A free-standing 2D crystal of WTe2 (-1.6% in-plane uniaxial strain perpendicular to the shortest lattice vector) was studied in DFT-PBE, where its lowest optical phonon frequency at Γ (imaginary shown as negative) equals 118.1 1/cm. Within DFT-r2SCAN, zincblende InSb ((001) in-plane biaxial strain of +1.5%) (remark: without LO-TO splitting) is found to have a maximum zone-center phonon frequency (no LO-TO splitting) of 171 1/cm. Measurements on unstrained InSb (F-43m) find a highest zone-centre phonon of 179.5 cm⁻¹ (300 K, THz-TDS and far-FTIR reflectivity). Hf3ZrO8 [I-42m] was studied in r²SCAN+SOC, where its calculated Eg^dir equals 5.069 eV. Hg2PBr [No. 160] was studied in DFT (LDA), where its electronic density of states near the Fermi level (within about 0.2 eV) equals 0.114 states/eV per atom. IrCo3Si4 [No. 6] (lattice parameters set to IrPd3Si4 values) was studied in DFT (LDA), where its calculated band gap Eg equals 0.0 eV. Within DFT-r2SCAN, cubic perovskite BaZrO3 ((001) in-plane biaxial strain of +1.5%) is found to have an average electron effective mass of 0.52 m_e. LiZr2NiIn [No. 65] was studied in DFT (LDA) (remark: without LO-TO splitting), where its maximum zone-center phonon frequency (no LO-TO splitting) equals 501 1/cm. KBiTi2O6 [No. 225] (at a pressure of 8 GPa) was studied in HSE06+D3(BJ)-ATM, where its calculated Eg^dir equals 3.438 eV. In experiments on K0.5Bi0.5TiO3 (alloy, P4mm) at ambient pressure, the optical gap is 3.01 eV (ceramic, direct, UV-visible). Within DFT-PBE, InS [Pnnm] (+3.6% biaxial strain in the (100) plane) is found to have a lowest optical phonon frequency at Γ (imaginary shown as negative) of 42.92 1/cm. MnZn [No. 221] was studied in WC, where its net spin moment equals 1.4 μ_B/atom. Within DFT-PBE, CsCl-type RuSi (shear strain of +1.2% between the [001] and [110] directions) (remark: without LO-TO splitting) is found to have a maximum zone-center phonon frequency (no LO-TO splitting) of 235 1/cm. InAl3Sb2As2 [No. 38] was studied in DFT-PBE, where its ΔHf equals -0.3 eV/atom. Within HSE06@PBE, a free-standing 2D crystal of BiSbTe3 is found to have an EA of 4.0 eV. Within DFT-r2SCAN, 4H-SiC [No. 186] ((0001) in-plane biaxial strain of +1.2%) is found to have a volume of 11 Å3/atom. In experiments on unstrained SiC (51-layer polytype, R3m), the volume is 10.34 Å³/atom (diffraction). Within DFT (LDA), MoReS3Se [No. 25] ((010) in-plane biaxial strain of -2.4%) is found to have an electronic density of states near the Fermi level (within about 0.4 eV) of 0.381 states/eV per atom. Within DFT-PBEsol, TiBiRu2O6 [No. 146] ((11-20) in-plane biaxial strain of +1%) is found to have a volume of 12 Å3/atom. NbMoCo6 [No. 187] (-2.4% [11-20] uniaxial strain) was studied in DFT-PBE, where its a-axis lattice constant equals 5.133 Å, its lattice parameter c equals 4.135 Å, its volumetric mass density equals 9.708 g/cc, its mean distance to the closest neighbouring atom equals 2.452 Å, its shortest Nb–X distance (X in the first shell) equals 2.505 Å and its maximum first-shell bond length around niobium equals 2.586 Å. Within DFT-PBE, β-Ge3N4 [P63/m] (+0.8% uniaxial strain along [0001]) is found to have an average strain perpendicular to the loading direction of -0.158 %. Within TPSS, CSi3 [No. 156] is found to have an electronic density of states near the Fermi level (within about 0.2 eV) of 0.146 states/eV per atom. Within DFT-PBEsol, wurtzite CdSe [No. 186] is found to have an elastic stiffness constant C33 of 82.18 GPa, an elastic stiffness constant C44 of 12.70 GPa, a Poisson's ratio from the Hill-averaged bulk and shear moduli of 0.370, a longitudinal acoustic velocity (polycrystalline average) of 3.574 km s⁻¹, a transverse acoustic velocity vT in polycrystalline form of 1.623 km s⁻¹ and a ΘD (elastic) of 178.8 K. As measured, it has a C33 of 84.51 GPa (single crystal, 300 K), a C44 of 13 GPa (hexagonal, 298 K, ultrasound), a Poisson's ratio of 0.37, a longitudinal speed of sound of 3.86 km/s (single crystal, 300 K, piezoelectrically active mode), a transverse speed of sound of 1.622 km/s (polycrystal, 295 K, ultrasonic pulse-echo) and a Debye temperature of 181.7 K (at 0 K). Within PET-OMAD-S (machine-learned potential), Sc2InAlN4 [No. 123] (remark: without LO-TO splitting) is found to have a maximum zone-center phonon frequency (no LO-TO splitting) of 738 1/cm. HfTiIr2Si4 [No. 6] was studied in DFT-PBEsol, where its volume equals 15 Å3/atom. Ba3ZrSn2O9 [No. 123] (-0.5% [001] uniaxial strain) was studied in HSE06@PBE, where its calculated Eg^dir equals 3.505 eV. Within DFT-PBEsol, a free-standing 2D crystal of Sb2Se3 is found to have an EA of 4.6 eV. ordered Ge0.25Si0.75O2 [No. 143] was studied in DFT-PBEsol, where its calculated band gap Eg equals 4.7 eV. Within DFT-PBEsol, BaSb2O6 [P-31m] (-0.8% biaxial strain in the (0001) plane) is found to have a lattice strain perpendicular to the (0001) planes of 0.775 %. Within DFT-PBE, VNbO4 [No. 65] ((100) in-plane biaxial strain of +1%) is found to have a volume of 11 Å3/atom. Within DFT-PBE, SrTaSbO6 [No. 216] is found to have a ΔHf of -2.3 eV/atom. Within PBE+D3(BJ), CdSn3Cu2O6 [No. 99] is found to have a net spin moment of 0.0 μ_B/atom. Within DFT-PBEsol, Sc2AlN3 [No. 164] is found to have a volumetric mass density of 4.296 g/cc, a mean distance to the closest neighbouring atom of 2.155 Å, an a-axis lattice constant of 3.078 Å, a lattice parameter c of 7.485 Å and an average of the 6 shortest interatomic distances from the Al site of 2.103 Å. ordered MoSe1.5Te0.5 [No. 156] ((0001) in-plane biaxial strain of -0.75%) was studied in PBE+D3(BJ), where its lowest optical phonon frequency at Γ (imaginary shown as negative) equals 30.86 1/cm. TiTaCN [No. 156] was studied in PET-OMat-S (machine-learned potential), where its lowest optical phonon frequency at Γ (imaginary shown as negative) equals 159.3 1/cm.